Computed values

With PBEsol, we obtain for pyrochlore-type scandium disilicate (at p = 8 GPa) a volume of 8.8 Å³/atom. Experiment gives Sc2Si2O7 (C2/m) at ambient pressure a volume of 11.47 Å³/atom (diffraction).
Calculations on tetragonal Mg4CsP3 (P4/mmm, No. 123) with PBEsol yield a static dielectric constant of 13.3.
Calculations on Sr2SCl2 (P-3m1) with PBE0 yield a calculated band gap of 5.63 eV.
With PBEsol, we obtain for trigonal Ga2Ag2LaSr (P-3m1, No. 164) (uniaxial strain ∥ [11-20]: -1.2%) (remark: doubtful: it relaxed to a cell whose proportions differ from the given one's by over 8%) a density of states within about 0.2 eV of the Fermi level of 0.895 states/eV per atom, an energy relative to the unstrained cell of 0.743 meV/atom and a uniaxial stress, positive in tension of -0.668 GPa.
With PBEsol+D3(BJ), we obtain for F (C2/m) a lowest optical phonon at the zone centre (negative if imaginary) of 76.14 cm⁻¹.
Calculations on AlS (P63/mmc) with LDA (remark: without LO-TO splitting) yield a highest zone-center phonon of 500 cm-1.
Calculations on hexagonal CaLiP (P-62m, No. 189) with PBEsol yield a lowest optical phonon at the zone centre (negative if imaginary) of 150.2 cm⁻¹.
Calculations on trigonal CdSr2I6 (P-31m, No. 162) with mBEEF yield a calculated band gap of 3.15 eV.